First-principles data

formula, symmetry, system, theory, remark, result, measured
SnGaSe3, P-31m, +1.5% biaxial strain in the (0001) plane, r²SCAN+rVV10, doubtful: the gap is so narrow that the bands may be crossed or inverted, theoretical Eg^dir 0.648 eV, -
SnAg2SeTe2, Cmc21, -, HSE, -, theoretical Eg^dir 0.604 eV, -
Li2RbCsI4, Imm2, -, HSE, -, theoretical Eg^dir 4.593 eV, -
PtZrO4, I41md, -, HSE, -, theoretical Eg^dir 2.808 eV, -
Zn3CdSe4, R3m, "+2.4% biaxial strain in the (11-20) plane, other dimensions held", r²SCAN-L, -, theoretical Eg^dir 0.907 eV, "Zn3CdSe4 (alloy, F-43m): band gap = 2.46 eV (film, 15 K, photoluminescence)"
AlIn3Sc3N7, R3m, -, HSE, -, theoretical Eg^dir 2.859 eV; direction-averaged hole mass mh (harmonic mean) 0.525 m_e, -
MgCaRb2F6, Fm-3m, -, PBEsol0, -, theoretical Eg^dir 9.804 eV, -
InSbS3, Cmc21, -, DFT-LDA, -, theoretical Eg^dir 1.126 eV, -
Sc2CF2, P-3m1, -, DD-RSH-CAM, -, theoretical Eg^dir 2.789 eV, -
ReNCl4, I4, at 2 GPa, r²SCAN+rVV10, -, theoretical Eg^dir 1.295 eV, -
Cd3GeI8, R-3m, -, HSE, -, theoretical Eg^dir 3.142 eV, -
Sr3CaO4, Pm-3m, -1% uniaxial strain along [001], RS-DDH, -, theoretical Eg^dir 5.568 eV, -
Na3KSe2, P-4m2, -, HSE, -, theoretical Eg^dir 2.952 eV, -
half-Heusler IrTiAs, -, -1% biaxial strain in the (001) plane, HSE, -, theoretical Eg^dir 1.600 eV, -
TlPbCsCl6, P312, -, HSE, -, theoretical Eg^dir 3.152 eV, -
GaHg2AgSe4, I-42m, -, PBE0, -, theoretical Eg^dir 1.170 eV, -
GaAl2P3, I-4m2, +1.2% uniaxial strain along [001], DFT-LDA, -, theoretical Eg^dir 1.758 eV, -
TlLi5O4, P2/m, -, evGW0@r²SCAN, -, theoretical Eg^dir 4.246 eV, -
PtLiRbF6, P312, -, SOGGA, -, theoretical Eg^dir 2.747 eV, -
TiHf2SiO8, I-4m2, -, DD-r²SCANH, -, theoretical Eg^dir 6.540 eV, -
CsLiZn2P2, P-3m1, -, HSEsol, -, theoretical Eg^dir 1.826 eV, -
AuKRbAs, Amm2, -, DD-PBE0, -, theoretical Eg^dir 1.740 eV, -
Ag2KPO4, I-42m, -, CAM-B3LYP+SOC, -, theoretical Eg^dir 6.719 eV, -
AlSiTe3, C2/m, "+1.5% biaxial strain in the (001) plane, other dimensions held", evGW@r²SCAN, -, theoretical Eg^dir 2.081 eV, -